GeSi3O8 (space group P312) was studied in DFT-r2SCAN, where its energy relative to the P3 order equals -0.696 meV/atom. SnGe2Si2 (space group Cm) was studied in DFT-PBEsol, where its energy of formation equals 0.07 eV per atom. NbSiCSn (space group R3m) was studied in rev-vdW-DF2, where its volume equals 16.3 Å³ per atom. Mg2ZnHgSTe3 (space group Pmm2) (+0.5% biaxial strain in the (001) plane) was studied in DFT (LDA), where its mean electron mass equals 0.10 electron masses. Within DFT-PBEsol, Ge3Si3N8 (space group R3) (remark: doubtful) is found to have a hole mass (harmonic mean over directions) of 1.478 m_e. Pd2In2Bi (space group P3m1) was studied in PET-OMat-S (machine-learned potential), where its shear modulus (Hill average) equals 19.17 GPa, its Young's modulus (Hill average) equals 53.08 GPa, its elastic constant C11 equals 103.1 GPa, its elastic constant C12 equals 66.28 GPa, its elastic constant C13 equals 64.45 GPa and its elastic constant C33 equals 93.08 GPa. MgAl3 (space group Cmmm) (+1.5% biaxial strain in the (001) plane) was studied in DFT-r2SCAN, where its density of states within about 0.2 eV of the Fermi level equals 0.367 states/eV per atom and its mean in-plane stress, positive in tension equals 1.591 GPa. Within DFT-PBEsol, NiCu (space group Cmmm) is found to have a density of 9.377 g/cm³, a mean distance to the nearest neighbour of 2.418 Å, a lattice constant a of 2.573 Å, a lattice constant b of 4.095 Å, a lattice constant c of 4.109 Å and a shortest distance from Ni to another atom of 2.418 Å. Within DFT (LDA), LuBiTi2O6 (space group P4/mmm) (at 2 GPa) is found to have a volume of 11.3 Å³ per atom. Within DFT-PBE, Sn3PtS8 (space group R-3m) (-0.8% biaxial strain in the (0001) plane) is found to have a calculated smallest direct gap of 1.066 eV. Within SevenNet-l3i5 (machine-learned potential), WMoCoB2 (space group Cmmm) is found to have an energy of formation of -0.41 eV per atom. CoCuAg2 (space group P4/mmm) was studied in SevenNet-l3i5 (machine-learned potential) (remark: without LO-TO splitting), where its top optical phonon equals 211 cm⁻¹. Within DFT-r2SCAN, SrAl2Ge2 (space group P-3m1) is found to have a volume of 23.1 Å³ per atom. ZrNbN2 (space group Imma) (+1% uniaxial strain along [100], other dimensions held) was studied in DFT-PBE, where its density of states within about 0.4 eV of the Fermi level equals 0.396 states/eV per atom. AuCuSn8 (space group C222) was studied in DFT-PBEsol, where its energy of formation equals -0.07 eV per atom. TaNb2CN2 (space group Imm2) (-2% biaxial strain in the (010) plane) was studied in PET-OMat-S (machine-learned potential), where its energy relative to the unstrained cell equals 18.48 meV/atom and its mean in-plane stress, positive in tension equals -14.01 GPa. ZnSiN2 (space group R3m) (+1.5% biaxial strain in the (0001) plane) was studied in GW (G0W0 from PBE), where its calculated smallest direct gap equals 1.585 eV. ZrSn3S8 (space group R-3m) (+3.6% uniaxial strain along [0001]) was studied in DFT-PBEsol, where its lattice constant a equals 7.285 Å, its lattice constant c equals 18.54 Å, its density equals 4.115 g/cm³, its mean distance to the nearest neighbour equals 2.574 Å, its shortest distance from Zr to its first shell of neighbours equals 2.596 Å and its longest distance from Zr to its first shell of neighbours equals 2.596 Å. Within DFT-PBE, PdMg2Zn (space group P4/mmm) is found to have a calculated band gap of 0.00 eV. Within PBE+D3(BJ), Al4Sb3As (space group P-43m) (remark: doubtful: it includes the strain energy of another functional's geometry) is found to have an energy of formation of -0.14 eV per atom. Janus SnSSe (space group P3m1) (+1.5% biaxial strain in the (0001) plane, other dimensions held) was studied in MS2, where its mean electron mass equals 0.36 electron masses. SnWO5 (space group Pmc21) was studied in r²SCAN+SOC, where its mean electron mass equals 1.25 electron masses. Al4P3As (space group Amm2) was studied in GW (G0W0 from PBE) (remark: doubtful: the step to a band edge, which was taken from another method's bands, may not hold here), where its calculated band gap equals 2.07 eV. ScInN2 (space group C2/m) was studied in DFT-PBEsol (remark: doubtful), where its mean electron mass equals 0.41 electron masses. InB3Sb4 (space group R3m) was studied in DFT (LDA), where its energy of formation equals 0.40 eV per atom. In3GaTe4 (space group I422) (at 0.5 GPa) was studied in SCAN (remark: doubtful: the gap is so narrow that the bands may be crossed or inverted), where its calculated smallest direct gap equals 0.263 eV. CrReO6 (space group P4/mbm) (on the lattice of CrMoO6) was studied in DFT-r2SCAN, where its density of states within about 0.4 eV of the Fermi level equals 0.285 states/eV per atom. Ge3SnI8 (space group P3m1) was studied in HSE06@PBE, where its calculated smallest direct gap equals 2.232 eV. Within AM05, Heusler Co2MnSi (+2.25% shear strain between [110] and [001]) is found to have a net moment of 1.25 μB per atom. Measurements on unstrained Co2MnSi (Heusler L2_1, Fm-3m) find a saturation moment per atom of 1.25 μB (low temperature magnetometry). Within DFT-PBE, PdNiGeSi (space group Pm) (+4.5% biaxial strain in the (001) plane) is found to have a volume of 15.2 Å³ per atom. Within PW91, Zr2Tl3Al3 (space group P-4m2) is found to have a density of states within about 0.2 eV of the Fermi level of 0.512 states/eV per atom. Within SevenNet-l3i5 (machine-learned potential), ScBiO3 (space group R32) is found to have a volume of 14.3 Å³ per atom. When ScBiO3 (C2) is measured, the volume is 13.73 Å³/atom (diffraction).